Calculated properties

When Ga2N5Sc2Y in R-3m, no. 166 (keeping the YSc2In2N5 lattice) is calculated with DFT (PBE), the calculated bandgap energy is 1.06 eV.
We ran GW (G₀W₀@PBEsol) on AlGa2N3 in P3m1, no. 156 (+1.5% axial strain in the [11-20] direction) and found that its calculated bandgap energy is 3.72 eV. In the lab, AlGa2N3 (alloy, P63mc) shows a band gap of 4.09 eV (film, photoluminescence peak).
We ran HSE06@PBE on CaI2 in Pnnm, no. 58 (-0.8% axial strain in the [010] direction) and found that its calculated bandgap energy is 4.64 eV. Experimentally, unstrained CaI2 (P-3m1) has a band gap of 6.0 eV.
When C6Si5Ti in P3m1, no. 156 (-0.5% axial strain in the [11-20] direction) is calculated with DFT (PBEsol), the calculated bandgap energy is 0.84 eV.